Calculated properties

We ran r²SCAN on Li<sub>2</sub>CuC<sub>3</sub>N<sub>3</sub> [R3m] and found that its volume is 13.0 Å³/atom. When defect chalcopyrite CdGa2Se4 [I-4] is calculated with HSEsol, the calculated least direct gap is 2.37 eV, the density is 5.34 g/cm³ and the energy above competing phases is -19 meV/atom. As measured, CdGa2Se4 (I-4) has a smallest direct gap of 2.5 eV (photoconductivity) and a density of 5.32 g/cm³ (defect chalcopyrite). We ran r²SCAN on NpOSe [P4/nmm] and found that its volume is 17.7 Å³/atom. When it is measured, the volume is 17.31 Å³/atom (100 K, diffraction). When SnFeF<sub>5</sub> [P-1] is calculated with GGA-PBE, the largest atomic moment is 3.80 μB, the magnetisation is 0.00 T and the lead of parallel spins over the best other order is -190 meV per magnetic atom. When Ni<sub>2</sub>La<sub>3</sub>B<sub>14</sub> [I4/mmm] is calculated with r²SCAN, the formation energy is -0.52 eV/atom. We ran r²SCAN+D4 on CuTe2Cl [P21/c] and found that its calculated excess of a free layer's least direct gap over its band gap is 0.22 eV, its depth of a free layer's highest filled level below the vacuum's is 5.21 eV, its step in the vacuum level across a free layer is 0.00 eV, its calculated excess of a free layer's band gap over the crystal's is 0.37 eV and its net moment of a free layer is 0 μB per nm². When GaBiO<sub>3</sub> [Cm] is calculated with r²SCAN+U, the magnetic moment is 0.00 μB/atom. When Ba3V4O12 [Cmm2] is calculated with r²SCANh, the magnetic moment is 0.00 μB/atom. We ran r²SCAN on SnCaRa [P4/nmm] and found that its magnetic moment is 0.00 μB/atom. When WSrBa<sub>2</sub>O<sub>6</sub> [P2<sub>1</sub>/c] is calculated with HSE, the calculated least direct gap is 4.47 eV. We ran r²SCAN on ordered Sr<sub>0.5</sub>Ca<sub>0.5</sub>PbO<sub>3</sub> [Pmn2<sub>1</sub>] and found that its formation energy is -1.94 eV/atom. We ran r²SCAN on Pt<sub>5</sub>GeSi [P4/mmm] and found that its volume is 15.3 Å³/atom.